Calculated properties

Formula, Space group, Case, expt., Functional, Remark, Maximum zone-center phonon frequency (no LO-TO splitting) [cm^-1]
zinc-blende GaN, F-43m, on the lattice of AlN, unstrained GaN (F-43m): highest zone-centre phonon = 552 cm⁻¹, PET-OMat-S (machine-learned potential), without LO-TO splitting, 593